{"formula": "HfTi₄S₁₀", "sg": "C2/m, #12", "case": "+0.8% biaxial strain in the (001) plane", "xc": "GW (G₀W₀@r²SCAN)", "computed direct band gap [eV]": 1.141}
{"formula": "LaY₃Pd₄O₁₀", "sg": "Pm, #6", "case": "+1.2% biaxial strain in the (001) plane", "xc": "r2SCAN", "computed direct band gap [eV]": 1.506}
{"formula": "magnesium tin nitride", "sg": "I4̄2d, #122", "xc": "PBEsol", "computed direct band gap [eV]": 1.053, "measured": "MgSnN2 (alloy, Fm-3m): band gap 2.3 eV"}
{"formula": "Mg₂Cd₃Se₅", "sg": "R3̄m, #166", "case": "on the lattice of Mg2Cd3S5", "xc": "HSE06", "computed direct band gap [eV]": 1.702}
{"formula": "CsTlIn₂I₄", "sg": "P2/m, #10", "case": "+1% uniaxial strain along [010], other dimensions held", "xc": "LAK", "computed direct band gap [eV]": 2.442}
{"formula": "GaAl₂BAs₄", "sg": "R3m, #160", "xc": "HSE12", "computed direct band gap [eV]": 1.113, "hole effective mass (harmonic mean over directions) [m_0]": 0.210}
{"formula": "SrYScTe₄", "sg": "P2/m, #10", "case": "+0.8% biaxial strain in the (001) plane", "xc": "GW (G₀W₀@r²SCAN)", "computed direct band gap [eV]": 1.772}
{"formula": "Na₂CuAsSe₄", "sg": "I4̄2m, #121", "xc": "r2SCAN", "computed direct band gap [eV]": 0.367}
{"formula": "BaScAuTe₃", "sg": "Cmcm, #63", "xc": "TM", "computed direct band gap [eV]": 0.490}
{"formula": "zinc selenate", "sg": "I4₁/a, #88", "case": "on the lattice of ZnMoO4", "xc": "rVV10", "computed direct band gap [eV]": 1.180}
{"formula": "Cd₂Mg₂S₃Se", "sg": "R3m, #160", "xc": "DD-r²SCANH", "computed direct band gap [eV]": 3.492}
{"formula": "Ge2S3Se", "sg": "Pm", "case": "+2% biaxial strain in the (100) plane, other dimensions held", "xc": "B1WC", "computed direct band gap [eV]": 1.280}
{"formula": "rocksalt aluminium nitride", "case": "-3% biaxial strain in the (110) plane", "xc": "GW (G₀W₀@LDA)", "computed direct band gap [eV]": 7.865, "measured": "AlN (F-43m): smallest direct gap 5.93 eV (film, spectroscopic ellipsometry)"}
{"formula": "InAl₃N₄", "sg": "P3m1, #156", "case": "+2.4% biaxial strain in the (0001) plane, other dimensions held", "xc": "HSEsol", "computed direct band gap [eV]": 2.539}
{"formula": "Ba₂BiI", "sg": "R3̄m, #166", "xc": "evGW0@r²SCAN", "computed direct band gap [eV]": 1.916}
{"formula": "In₂BiSbS₂", "sg": "Cm, #8", "case": "-1% uniaxial strain along [010]", "xc": "rVV10", "computed direct band gap [eV]": 0.590}
{"formula": "In₅P₄Sb", "sg": "I4̄m2, #119", "case": "-1% biaxial strain in the (001) plane", "xc": "HSE12", "computed direct band gap [eV]": 0.961}
{"formula": "InGa₃P₂Sb₂", "sg": "P3m1, #156", "case": "on the lattice of InAl3P2Sb2", "xc": "HISS", "remark": "doubtful", "computed direct band gap [eV]": 0.281}
{"formula": "Ga₃AlN₄", "sg": "P3m1, #156", "case": "-2.4% biaxial strain in the (0001) plane", "xc": "mBJ", "computed direct band gap [eV]": 3.490, "measured": "Ga3AlN4 (alloy, P63mc): band gap 3.95 eV (film, 106 nm, 300 K, spectroscopic ellipsometry)"}
{"formula": "α-elemental tin", "sg": "Fd3̄m, #227", "case": "+1.5% biaxial strain in the (001) plane", "xc": "HSE06", "remark": "doubtful", "computed direct band gap [eV]": 0.251, "measured": "unstrained Sn (Fd-3m): band gap 0 eV (at an unstated temperature)"}
{"formula": "B₅N₃P₂", "sg": "Imm2, #44", "xc": "HSE06", "computed direct band gap [eV]": 0.989}
{"formula": "TiSi₄C₅", "sg": "I4̄, #82", "xc": "r2SCAN", "computed direct band gap [eV]": 2.243}
{"formula": "In₂AlAs₂P", "sg": "Cm, #8", "xc": "vdW-DF-cx", "computed direct band gap [eV]": 0.538}
{"formula": "KLi₂P", "sg": "Fm3̄m, #225", "xc": "MN15", "computed direct band gap [eV]": 4.260}
{"formula": "Hf₂TiS₅Se", "sg": "Cm, #8", "case": "+1.5% uniaxial strain along [100]", "xc": "RS-DDH", "computed direct band gap [eV]": 1.118}
{"formula": "La₂SSeH₂", "sg": "P3̄m1, #164", "case": "on the lattice of Y2SSeH2", "xc": "HSE06", "computed direct band gap [eV]": 3.096}
{"formula": "K₂AgYI₆", "sg": "R3, #146", "xc": "GW (G₀W₀@r²SCAN)", "computed direct band gap [eV]": 4.808}
{"formula": "Y₂LuAlS₆", "sg": "R3, #146", "xc": "LDA", "computed direct band gap [eV]": 2.301}
{"formula": "Hg₃BeSeTe₃", "sg": "Pmm2, #25", "xc": "MN15", "computed direct band gap [eV]": 1.683}
{"formula": "chalcopyrite zinc tin nitride", "case": "at 7.5 GPa", "xc": "HSE06", "computed direct band gap [eV]": 1.372}
{"formula": "NSe₂", "sg": "Im3̄, #204", "xc": "rVV10", "computed direct band gap [eV]": 0.244}
{"formula": "calcium monosulfide", "sg": "P6₃/mmc, #194", "case": "+1% uniaxial strain along [11-20]", "xc": "HSE06", "computed direct band gap [eV]": 3.946, "measured": "unstrained CaS (NaCl type, Fm-3m): smallest direct gap 5.34 eV (single crystal, 2 K, direct gap at X point)"}